Calculated properties

The (110) surface of CoWHf [Fmmm] (4.3 Å film) was studied in PBEsol, where its DOS near E_F (about ±0.2 eV) equals 1.292 states/eV per atom.
W2TaHf2C5 [C2/m] was studied in rev-vdW-DF2, where its average volume per atom equals 11.1 Å³/atom.
Within PBEsol, the (11-20) surface of ZnSiN2 [R3m] (9.2 Å film) is found to have an ionization potential (IP) of 5.46 eV.
Within PBEsol, the (100) surface of ordered Hf0.5Zr0.5O2 [I-4m2] (6.0 Å film) is found to have a ⟨d_NN⟩ of 1.983 angstrom, a slab thickness between the outermost nuclei of 4.829 angstrom and a shortest interatomic contact of 1.903 angstrom.
An antimony dopant on a germanium site in ordered Si0.5Ge0.5 [Imm2] (1 in 16) was studied in GFN1-xTB (tight binding), where its computed energy of the lowest unoccupied state relative to the highest occupied state equals 0.000 eV.
Within PET-OMat-S (machine-learned potential), a tungsten dopant on a titanium site in MoTiNb2N4 [P-3m1] (1 in 4) is found to have an energy of substitution of 2.38 eV.
The (110) surface of β-HgS [F-43m] (14.6 Å film) was studied in PBEsol, where its computed band gap E_g equals 0.27 eV. As measured, HgS (F-43m) has an optical gap of 0.54 eV (film, absorption edge from transmission and reflection).
The (100) surface of RuVN [I-4m2] (10.1 Å film) was studied in PBE, where its surface energy σ equals 1.45 J m-2.